First-principles data

Crystal, Space group, Case, measured, Theory, Cell volume per atom [Å^3/atom]
LuLaNSeF, No. 12, -, -, AM05, 20.3
Ga₃Ni₂Pt, No. 123, -, -, r²SCAN+rVV10, 12.7
PtTiSi, No. 216, P = 6 GPa, -, DFT (r2SCAN), 16.3
K₂CsOI, No. 123, -, -, MACE-MPA-0 (machine-learned potential), 35.4
BeZn2Te3, Cc, -, -, DFT (PBEsol), 25.8
GaCdY, No. 186, P = 4 GPa, -, DFT (r2SCAN), 21.3
MnK₂Cl₄Br₂, No. 139, -, -, PBEsol+U, 26.4
Ir₂W, No. 63, -, -, DFT (PBEsol), 14.5
AgCuBeGeSe₄, No. 82, -, -, vdW-DF3-opt2, 21.8
Al₄V₄NbTa₃, No. 25, -, -, DFT (r2SCAN), 15.4
NbLa₂KO₆, No. 12, +1% (001) biaxial strain, -, HSEsol, 15.5
PtK₂S₂, No. 36, -, PtK2S2 (Immm): volume = 23.82 Å³/atom (diffraction), SevenNet-0 (machine-learned potential), 25.4
CaB₂GeO₆, No. 148, -, -, DFT (r2SCAN), 10.1
Mo3WN4, P-6m2, -, -, DFT (PBEsol), 9.9
In₄Pt, No. 221, -, -, PET-OMat-S (machine-learned potential), 28.7
AuGeBi, P3m1, -, -, DFT (PBEsol), 23.0
hafnium zirconate, No. 11, -, -, DFT (PBEsol), 11.5
Sr2Mg3Ga, R-3m, -, -, optB86b-vdW, 28.1
K2OsO2Br2Cl2, Fmmm, -, -, DFT (r2SCAN), 25.4
Sc2InAlN4, P2/m, -, -, DFT (r2SCAN), 11.0
NiCu4, I4/m, -, -, DFT (LDA), 10.6
PtRhCu6, P4/mmm, -, -, DFT (r2SCAN), 12.3
Mg2GeO4, Fd-3m, -1% biaxial strain in the (001) plane, unstrained Mg2GeO4 (Fd-3m): volume = 10.01 Å³/atom (diffraction), PET-OMat-S (machine-learned potential), 10.3
ZrRb₂Cl₄Br₂, No. 87, -, -, DFT (LDA), 27.7
Ti₃Sr₂BaO₉, No. 123, -, -, DFT (PBEsol), 12.0
Al₃InP₂SbAs, No. 38, P = 1.5 GPa, -, GFN1-xTB (tight binding), 22.2
CuAlS2, R-3m, -, CuAlS2 (I-42d): volume = 18.57 Å³/atom (diffraction), DFT (PBEsol), 18.2
Ga₄NP₂As, No. 8, -, -, BEEF-vdW, 19.1
TiBe₅, No. 191, -, -, rSCAN, 9.4
Li2RbPSe3S, Cm, -, -, DFT (PBEsol), 24.3
caesium iodate, No. 31, -, "CsIO3 (R3m): volume = 20.37 Å³/atom (296 K, diffraction)", DFT (PBEsol), 19.5
Al₃GaN₄, No. 12, -0.5% (001) biaxial strain, -, DFT (r2SCAN), 8.5